cubic ordered Cd0.75Zn0.25S [P-43m], lattice parameters set to Cd3ZnSe4 values; HSE06@PBE; calculated band gap: 1.9 eV
Ge2HfN4 [Pm], +1.5% biaxial strain in the (010) plane; PBE (remark: doubtful); hole mass (harmonic mean over directions): 1.285 m_e
reidite (zirconium orthosilicate), (100) biaxial strain, ε = -1%; PBE0@PBE; calculated smallest direct gap: 7.244 eV
orthorhombic ordered CdS0.25Te0.75 [Pmm2]; SevenNet-l3i5 (machine-learned potential); energy of formation: -0.5 eV/atom
orthorhombic Fe4Ni intermetallic [Fmmm], (001) biaxial strain, ε = +2%; EAM (force field); volume: 12 Å³/atom
tetragonal Pb2CoCdO4 (lead cobalt cadmium oxide) [P4/mmm]; PBE (remark: doubtful: it includes the strain energy of another functional's geometry); energy of formation: -0.8 eV/atom
monoclinic zinc tin trioxide (ZnSnO3) [C2/m], applied [100]–[010] shear of +2.25%; rigid-ion Morse (force field); energy relative to the unstrained cell: 1.331 meV/atom; shear stress: 1.557 GPa
cubic ordered V3Ge0.5Si0.5 [Pm-3], under uniaxial strain of +1.2% in the [001] direction; PBE; density of states within about 0.2 eV of the Fermi level: 1.415 states/eV per atom; energy relative to the unstrained cell: 0.780 meV/atom; uniaxial stress, positive in tension: 2.075 GPa
diamond (carbon); PBEsol; volume: 6 Å³/atom; vs expt.: volume = 5.67 Å³/atom (diffraction)
orthorhombic germanium monoselenide, (100) biaxial strain, ε = -2%; HSE06@PBE; calculated band gap: 0.9 eV; vs expt.: unstrained GeSe (Pnma): band gap = 1.2 eV (optical)
chalcopyrite magnesium silicon nitride, under uniaxial strain of +1.6% in the [001] direction; HSE06; calculated smallest direct gap: 4.964 eV; vs expt.: MgSiN2 (Pna21): smallest direct gap = 6.35 eV (film, optical transmittance)
Pt2Pd2GeNi [Pmmm], on the lattice of Pt2Pd2GeSi; PBEsol; calculated band gap: 0.0 eV